{"formula": "CoPtPd2Si5", "sg": "P3m1", "xc": "DFT (PBEsol)", "formation energy per atom [eV per atom]": -0.37}
{"formula": "MgMnCoPt", "sg": "F-43m", "case": "on the lattice of MgMnRhPt", "xc": "hybrid DFT (HSE06)", "magnetic moment [μB per atom]": 1.52}
{"formula": "Mo3Se4Te2", "sg": "P3m1", "case": "at 3 GPa", "xc": "rev-vdW-DF2", "calculated band gap [eV]": 0.39}
{"formula": "C38H52N2S2", "sg": "P-1", "xc": "HSE06+D3", "calculated smallest direct gap [eV]": 2.571}
{"formula": "Zr2SiC", "sg": "P63/mmc", "xc": "BEEF-vdW", "volume per atom [Å³ per atom]": 16.2}
{"formula": "CrSiSe3", "sg": "R-3", "xc": "rev-vdW-DF2", "magnetic moment [μB per atom]": 0.60}
{"formula": "PbF4", "sg": "C2/c", "xc": "DFT (r2SCAN)", "calculated band gap [eV]": 1.67}
{"formula": "Nb6FeBi2", "sg": "P-62m", "case": "-4.5% biaxial strain in the (11-20) plane, other dimensions held", "xc": "r²SCAN+rVV10+SOC", "near-Fermi-level density of states (DOS, window half-width ≈ 0.2 eV) [states/eV per atom]": 0.633}
{"formula": "SrPtAl2", "sg": "P21/m", "xc": "PET-OMat-S (machine-learned potential)", "Hill-averaged shear modulus GH [GPa]": 32.95, "Young's modulus (Voigt–Reuss–Hill average) [GPa]": 84.19, "highest Gamma-point phonon wavenumber of the calculated cell [cm⁻¹]": 320.6, "Voigt-Reuss-Hill Poisson ratio ν_VRH": 0.277, "longitudinal sound speed in the polycrystalline material [km/s]": 4.135, "aggregate shear-wave velocity VS [km/s]": 2.295}
{"formula": "Zr2In2C", "sg": "R-3m", "xc": "DFT (r2SCAN)", "lattice parameter a [Å]": 3.371, "c-axis lattice parameter [Å]": 30.76, "ρ_calc [g/cm^3]": 6.981, "mean nearest-neighbor separation [Å]": 2.506}
{"formula": "Na2CdSTe", "sg": "P3m1", "xc": "BEEF-vdW", "remark": "without LO-TO splitting", "ω_max(Γ) [cm⁻¹]": 245}
{"formula": "NbW3S3Se5", "sg": "P3m1", "case": "-1% biaxial strain in the (0001) plane", "xc": "HSE06+D3(BJ)", "calculated band gap [eV]": 0.00}
{"formula": "K2LiAg3V2O8", "sg": "P-4", "case": "-1% biaxial strain in the (001) plane", "xc": "evGW0@PBEsol", "calculated smallest direct gap [eV]": 3.503}
{"formula": "Mg5Zr4", "sg": "I4/mmm", "case": "+2% biaxial strain in the (110) plane, other dimensions held", "xc": "DFT (r2SCAN)", "mean nearest-neighbor separation [Å]": 3.124, "shortest Zr–neighbor distance in the first coordination shell [Å]": 3.104, "maximum first-shell bond length around zirconium [Å]": 3.375}
{"formula": "MgLa2FeSe6", "sg": "R-3", "xc": "DFT (r2SCAN)", "remark": "doubtful", "formation energy per atom [eV per atom]": -1.41}
{"formula": "C8H10P2", "sg": "P21/c", "case": "at 1 GPa", "xc": "HSE06+D3(BJ)", "remark": "doubtful", "electron effective mass [m₀]": 1.56}
{"formula": "Au3BiO6", "sg": "Cmmm", "xc": "DFT (PBEsol)", "volume per atom [Å³ per atom]": 13.7}
{"formula": "Li2PdBr6", "sg": "R-3", "xc": "rev-vdW-DF2", "K0 [GPa]": 18}
{"formula": "Sc3CdIr4Rh4Al4", "sg": "P-43m", "xc": "DFT (r2SCAN)", "ρ_calc [g/cm^3]": 10.69, "mean nearest-neighbor separation [Å]": 2.684, "lattice parameter a [Å]": 6.203, "mean bond length between the Sc site and its 8 nearest neighbours [Å]": 2.685}
{"formula": "MoSe2", "sg": "P-6m2", "case": "at 1 GPa", "xc": "SOGGA11", "electron effective mass [m₀]": 0.62, "measured": "MoSe2 (P63/mmc): electron mass = 0.8 m_e (monolayer)"}
{"formula": "KNiO6I", "sg": "P312", "case": "-1.2% uniaxial strain along [0001]", "xc": "WC", "calculated smallest direct gap [eV]": 1.330}
{"formula": "NiTi", "sg": "P31m", "xc": "DFT-LDA", "magnetic moment [μB per atom]": 0.00}
{"formula": "B2 CoFe", "sg": "Pm-3m", "case": "+4.5% biaxial strain in the (110) plane, other dimensions held", "xc": "hybrid DFT (HSE06)", "calculated band gap [eV]": 0.00, "measured": "unstrained CoFe (phase not stated): band gap = 0 eV (metallic, no gap)"}
{"formula": "Cd3PbSeTe3", "sg": "P3m1", "xc": "r²SCAN0", "volume per atom [Å³ per atom]": 35.6}
{"formula": "PbZrSn2O7", "sg": "P21/m", "xc": "DFT (PBEsol)", "hole effective mass (harmonic mean over directions) [m₀]": 1.851}
{"formula": "RuIrNi3Al5", "sg": "Cm", "xc": "SevenNet-0 (machine-learned potential)", "Hill-averaged shear modulus GH [GPa]": 37.08, "Young's modulus (Voigt–Reuss–Hill average) [GPa]": 100.2, "Voigt-Reuss-Hill Poisson ratio ν_VRH": 0.351, "longitudinal sound speed in the polycrystalline material [km/s]": 4.749, "aggregate shear-wave velocity VS [km/s]": 2.272, "Debye temperature from elastic constants [K]": 315.9}
{"formula": "TaTiW4", "sg": "C2/m", "case": "-0.8% uniaxial strain along [010]", "xc": "DFT (r2SCAN)", "maximum first-shell bond length around titanium [Å]": 2.792, "mean transverse normal strain [%]": 0.228}
{"formula": "RuFe3Cd4", "sg": "P4/mmm", "xc": "PET-OMat-S (machine-learned potential)", "volume per atom [Å³ per atom]": 16.5}
{"formula": "Cd2OSe", "sg": "I-42d", "case": "at 2 GPa", "xc": "hybrid DFT (HSE06)", "calculated band gap [eV]": 0.90}
{"formula": "CoB", "sg": "Pnma", "xc": "PET-OMat-S (machine-learned potential)", "volume per atom [Å³ per atom]": 7.8, "measured": "volume = 7.86 Å³/atom (diffraction)"}
{"formula": "Al6Si5", "sg": "R-3c", "xc": "hybrid DFT (HSE06)", "volume per atom [Å³ per atom]": 19.1}
{"formula": "Li3TaO4", "sg": "Pmn21", "case": "at 2.5 GPa", "xc": "DFT (r2SCAN)", "hole effective mass (harmonic mean over directions) [m₀]": 2.141}